As4S5 (P21/m), at 1 GPa; PET-MAD-S 1.6+D3(BJ) (machine-learned potential) (remark: without LO-TO splitting); highest optical phonon frequency at Γ 368 cm⁻¹
triclinic ZnSbSe2S (P-1, no. 2); r2SCAN+D3(BJ) (remark: without LO-TO splitting); highest optical phonon frequency at Γ 362 cm⁻¹
TaV3P2 (I4mm); HSE12s (remark: without LO-TO splitting); highest optical phonon frequency at Γ 472 cm⁻¹
rhombohedral Be3Cd5S8 (R3m, no. 160); r2SCAN meta-GGA (remark: without LO-TO splitting); highest optical phonon frequency at Γ 640 cm⁻¹
monoclinic La3Y3InGa2Ge3 (C2, no. 5), -3% biaxial strain in the (001) plane; r2SCAN meta-GGA (remark: without LO-TO splitting); highest optical phonon frequency at Γ 206 cm⁻¹
orthorhombic Sc2ZrN (Immm, no. 71); HSE06 hybrid DFT (remark: without LO-TO splitting); highest optical phonon frequency at Γ 503 cm⁻¹
orthorhombic Y2ZrScP2 (Immm, no. 71), +1.6% biaxial strain in the (001) plane, other dimensions held; HSE06 hybrid DFT (remark: without LO-TO splitting); highest optical phonon frequency at Γ 265 cm⁻¹
tetragonal FrInO2 (I-42d, no. 122), +2% uniaxial strain along [100]; GGA-PBEsol (remark: without LO-TO splitting); highest optical phonon frequency at Γ 652 cm⁻¹
rhombohedral carbonyl sulfide (R3m, no. 160), at 3 GPa; rVV10 (remark: without LO-TO splitting); highest optical phonon frequency at Γ 1958 cm⁻¹ [experiment: COS (R3m): highest zone-centre phonon = 2004 cm⁻¹ (film, 65 K, infrared transmission at normal incidence)]
Nb5Ag (Cmmm), +1.5% uniaxial strain along [100]; GGA-PBEsol (remark: without LO-TO splitting); highest optical phonon frequency at Γ 228 cm⁻¹
SiS2 (P6322); HSE06 hybrid DFT (remark: without LO-TO splitting); highest optical phonon frequency at Γ 641 cm⁻¹ [experiment: SiS2 (bulk chain structure of edge-sharing tetrahedra, Ibam): highest zone-centre phonon = 630 cm⁻¹ (Raman)]
rhombohedral ScIn3AlN5 (R3m, no. 160), +1% uniaxial strain along [1-100]; r2SCAN meta-GGA (remark: without LO-TO splitting); highest optical phonon frequency at Γ 744 cm⁻¹
BeCd3Te3S (Cm), on the lattice of BeZn3Te3S; GGA-PBEsol (remark: without LO-TO splitting); highest optical phonon frequency at Γ 667 cm⁻¹
orthorhombic In2GaAl3P6 (C222, no. 21); GGA-PBEsol (remark: without LO-TO splitting); highest optical phonon frequency at Γ 432 cm⁻¹
tetragonal La2Pd2PBiO2 (P4mm, no. 99), at 10 GPa; GGA-PBEsol (remark: without LO-TO splitting); highest optical phonon frequency at Γ 406 cm⁻¹
tetragonal KHI2 (I4/mcm, no. 140); MACE-MPA-0 (machine-learned potential) (remark: without LO-TO splitting); highest optical phonon frequency at Γ 770 cm⁻¹
Li3YSc2S3Te3 (P31m), -1.6% biaxial strain in the (10-10) plane; r2SCAN meta-GGA (remark: without LO-TO splitting); highest optical phonon frequency at Γ 412 cm⁻¹
orthorhombic chlorogermane (Cmc21, no. 36); r2SCAN+D3(BJ) (remark: without LO-TO splitting); highest optical phonon frequency at Γ 2228 cm⁻¹
trigonal PtSeTe (P-3m1, no. 164), -2.25% uniaxial strain along [1-100], other dimensions held; HSE06+D3(BJ) (remark: without LO-TO splitting); highest optical phonon frequency at Γ 239 cm⁻¹
Zr2NbC2N (I4/mmm); MACE-MPA-0 (machine-learned potential) (remark: without LO-TO splitting); highest optical phonon frequency at Γ 592 cm⁻¹
tetragonal Li4OI2 (I4/mmm, no. 139); SevenNet-0 (machine-learned potential) (remark: without LO-TO splitting); highest optical phonon frequency at Γ 529 cm⁻¹
cubic Ti6AuPd (Pm-3, no. 200); EAM (force field) (remark: without LO-TO splitting); highest optical phonon frequency at Γ 385 cm⁻¹
powellite (calcium molybdate), +1.5% uniaxial strain along [110]; HSE06 hybrid DFT (remark: without LO-TO splitting); highest optical phonon frequency at Γ 925 cm⁻¹ [experiment: unstrained CaMoO4 (I41/a): highest zone-centre phonon = 879 cm⁻¹ (spontaneous Raman)]
tetragonal Mn2FeGa (P4/mmm, no. 123); BEEF-vdW (remark: doubtful; without LO-TO splitting); highest optical phonon frequency at Γ 301 cm⁻¹
CrB-type vanadium monoboride, -2.4% uniaxial strain along [010]; GGA-PBEsol (remark: without LO-TO splitting); highest optical phonon frequency at Γ 800 cm⁻¹
tetragonal Mg2NbZn3 (P4/mmm, no. 123); GGA-PBEsol (remark: without LO-TO splitting); highest optical phonon frequency at Γ 243 cm⁻¹
monoclinic Nb4AsP3 (C2, no. 5), +1.5% biaxial strain in the (001) plane; r2SCAN meta-GGA (remark: without LO-TO splitting); highest optical phonon frequency at Γ 378 cm⁻¹
monoclinic In2GaAlP4 (Pm, no. 6), -1% uniaxial strain along [010]; r2SCAN meta-GGA (remark: without LO-TO splitting); highest optical phonon frequency at Γ 423 cm⁻¹
orthorhombic Y5SbAs4 (Immm, no. 71); GGA-PBEsol (remark: without LO-TO splitting); highest optical phonon frequency at Γ 226 cm⁻¹
rhombohedral Zr2GaN (R-3m, no. 166); HSE06 hybrid DFT (remark: without LO-TO splitting); highest optical phonon frequency at Γ 530 cm⁻¹
rhombohedral BaB2GeO6 (R-3, no. 148); GGA-PBEsol (remark: without LO-TO splitting); highest optical phonon frequency at Γ 1220 cm⁻¹
ZrS2Br2 (C2/m); BEEF-vdW (remark: without LO-TO splitting); highest optical phonon frequency at Γ 539 cm⁻¹